Within PBE, HgZnSSe in R3m is found to have a VRH shear modulus G of 20.11 GPa, an E_Hill of 53.57 GPa, a C11 of 83.24 GPa, a C12 of 38.67 GPa, a C13 of 34.95 GPa and a C33 of 96.00 GPa.

Ta2W2Ge3Si5 in Pm (under uniaxial strain of +3.6% in the [001] direction) was studied in r2SCAN, where its longest Ge–neighbour distance in the first coordination sphere equals 2.858 Å and its avg. transverse strain εT equals -0.430 %.

Within Stillinger-Weber (force field), Cd2ZnS2Se in Imm2 (-1.6% (010) biaxial strain) is found to have an atomic volume of 24 A^3/atom.

Within r2SCAN, thortveitite-type Zn2V2O7 (under uniaxial strain of -2.4% in the [100] direction) is found to have an a-axis lattice constant of 6.343 Å, a lattice constant b of 8.571 Å, a lattice parameter c of 4.997 Å, a mass density of 4.330 g/cm³, an average nearest-neighbor distance of 1.773 Å and a minimum first-shell coordination distance d_min of V of 1.703 Å.

rutile TiO2 was studied in GW (G0W0 from PBE), where its theoretical Eg equals 3.2 eV. Measurements on it find a band gap of 3.1 eV (rutile).

Within PBE+D3(BJ), InGa2AlSe6 in R3 (remark: doubtful) is found to have a DOS within ~0.2 eV of EF of 0.012 states/eV per atom.

Within vdW-DF-C09, BiSbTe3 in R3m (-2.25% (0001) biaxial strain) (remark: without LO-TO splitting) is found to have a highest optical phonon frequency at Γ of 170 cm⁻¹. In the lab, unstrained BiSbTe3 (alloy, R-3m) shows a highest zone-centre phonon of 155.5 cm⁻¹ (Raman).

Sn2FeNbO6 in P4/mmm was studied in WC, where its net magnetization equals 0.4 Bohr magnetons per atom.

BC2As in Pmm2 (+2% (100) biaxial strain) was studied in LDA, where its DOS within ~0.2 eV of EF equals 0.032 states/eV per atom, its E_strain equals 14.04 meV/atom and its average in-plane stress (tensile positive) equals 12.24 GPa.

monoclinic In2Ge2O7 was studied in HSE06@PBE, where its theoretical Eg equals 3.8 eV. In the lab, it shows a band gap of 4.43 eV.

GaAl7N8 in Pm was studied in HSE06@PBE, where its theoretical Eg equals 5.2 eV.

MgLi2 in Fd-3m was studied in vdW-DF (remark: without LO-TO splitting), where its highest optical phonon frequency at Γ equals 507 cm⁻¹.

Within PET-MAD-S 1.6 (machine-learned potential), BaSrHfZrO6 in R-3m (+2% uniaxial strain along [1-100]) is found to have an E_strain of 4.023 meV/atom and a σ_uniaxial (tensile > 0) of 4.479 GPa.

Within PBEsol, WC-type WN (under uniaxial strain of +1.2% in the [1-100] direction) is found to have a lowest zone-center optical phonon frequency (negative if imaginary) of 473.6 cm⁻¹.

Within EAM (force field), CoAg2Al in P3m1 (under uniaxial strain of -0.75% in the [11-20] direction) is found to have an atomic volume of 15 A^3/atom.

Within PW91, Pb6S5Se in P-6m2 is found to have a me* of 0.27 mₑ.

A sheet of SnO (+1.6% biaxial strain in its plane) was studied in PBE, where its electron affinity equals 2.9 eV.

Y2TaAsO8 in Cm was studied in PET-OMAD-S (machine-learned potential), where its atomic volume equals 12 A^3/atom.

Ge2Si3C3Sn2 in R3m was studied in LDA (remark: doubtful: the k-mesh, or the interpolation on it, may be too coarse), where its DOS within ~0.2 eV of EF equals 0.082 states/eV per atom.

VWO5 in I4mm was studied in PBEsol (remark: without LO-TO splitting), where its highest optical phonon frequency at Γ equals 977 cm⁻¹.

Within rev-vdW-DF2, CrB4 in Pnnm (remark: doubtful: it includes the strain energy of another functional's geometry) is found to have a formation energy from the elements of -0.3 eV atom⁻¹.

Within PBE+U, CuMnTi2F11 in C2/m is found to have a formation energy from the elements of -3.2 eV atom⁻¹.

TaW2Mo3 in Pm (under uniaxial strain of +0.75% in the [100] direction) was studied in PET-MAD-S 1.6 (machine-learned potential), where its atomic volume equals 16 A^3/atom.

CsBaI3 in Pm-3m was studied in PBEsol, where its me* equals 0.37 mₑ.